{"formula": "ZrSnPt3Se10", "sg": "No. 156", "xc": "DFT (LDA)", "remark": "doubtful: it includes the strain energy of another functional's geometry", "formation energy [eV/atom]": -0.5}
{"formula": "Cd2LaPt", "sg": "No. 63", "xc": "DFT (PBEsol)", "remark": "without LO-TO splitting", "highest zone-center phonon [cm-1]": 146}
{"formula": "C6H4F4Br2As2", "sg": "P-1", "xc": "DFT (LDA)", "hole mass (harmonic mean over directions) [m_e]": 1.480}
{"formula": "PtNi7", "sg": "No. 187", "case": "biaxially strained by +2.4% in the (0001) plane, cell otherwise fixed", "xc": "r2SCAN+rVV10", "magnetic moment [μB/atom]": 0.7}
{"formula": "Y4AlP5", "sg": "No. 87", "xc": "DFT (r2SCAN)", "volume [Å³/atom]": 22}
{"formula": "TaTiNbW4Cr", "sg": "R-3m", "case": "R-3m order with 0% unlike pairs", "xc": "hybrid DFT (HSE06)", "calculated band gap [eV]": 0.0}
{"formula": "Co4Pt5Cd", "sg": "No. 123", "xc": "PET-OMat-S (machine-learned potential)", "remark": "without LO-TO splitting", "highest zone-center phonon [cm-1]": 232}
{"formula": "sulphur", "sg": "No. 154", "xc": "PET-OMat-S+D3(BJ) (machine-learned potential)", "remark": "doubtful: it relaxed to a cell whose proportions differ from the given one's by over 8%", "volume [Å³/atom]": 23, "measured": "S (Fddd): volume 26.15 Å³/atom (293 K, diffraction)"}
{"formula": "omega-phase titanium", "xc": "EAM (force field)", "elastic constant C44 [GPa]": 15.06, "Poisson's ratio (Hill average)": 0.363, "longitudinal speed of sound in a polycrystal [km/s]": 5.843, "transverse speed of sound in a polycrystal [km/s]": 2.712, "elastic Debye temperature [K]": 346.3, "measured": "C44 70.5 GPa (300 K, measured polycrystal stiffness); Ti (P63/mmc): Poisson's ratio 0.345 (polycrystal), longitudinal speed of sound 6.07 km/s (polycrystal, 295 K); Ti (hcp, P63/mmc): Debye temperature 430 K; Ti (phase not stated): transverse speed of sound 3125 m/s (polycrystal, 293 K, isotropic, unbounded solid)"}
{"formula": "Rb2CuAuCl2Br4", "sg": "No. 139", "case": "under 1.5 GPa pressure", "xc": "DFT (PBEsol)", "remark": "doubtful: the gap is so narrow that the bands may be crossed or inverted", "calculated smallest direct gap [eV]": 0.216}
{"formula": "MgGeO3", "sg": "R3", "case": "-3.6% biaxial strain in the (0001) plane", "xc": "hybrid DFT (HSE06)", "volume [Å³/atom]": 9, "measured": "unstrained MgGeO3 (C2/c): volume 10.88 Å³/atom (293 K, diffraction)"}
{"formula": "ZrCuGa", "sg": "P63/mmc", "xc": "HISS+SOC", "density of states within about 0.2 eV of the Fermi level [states/eV per atom]": 0.518}